## zincblende MgTe
PBEsol results
highest zone-centre vibration of the computed cell: 237.7 cm⁻¹

## TiSrP2O8 (space group C2/m)
PBEsol results
volume: 13 Å³/atom
measured: TiSrP2O8 (C2/c): volume 12.90 Å³/atom (293 K, diffraction)

## PbO2 (space group Pnnm)
PBEsol results
remark: doubtful: the gap is so narrow that the bands may be crossed or inverted
calculated band gap: 0.0 eV
measured: PbO2 (β, P42/mnm): optical gap 1.7 eV

## AgRuW2 (space group Cmmm)
PBEsol results
remark: doubtful
mean Fermi velocity: 4.628 10⁵ m/s

## TaScO2 (space group R3m)
RPA@r2SCAN results
remark: doubtful: it includes the strain energy of another functional's geometry
formation energy: -2.1 eV/atom

## Na6Fr2Te3Se (space group Fmm2)
MN15-L results
calculated smallest direct gap: 1.296 eV

## SbNO (space group I212121)
vdW-DF2 results
calculated band gap: 0.7 eV

## In3Al4P4Sb3 (space group R3m)
PET-OMat-S (machine-learned potential) results
bulk modulus: 52 GPa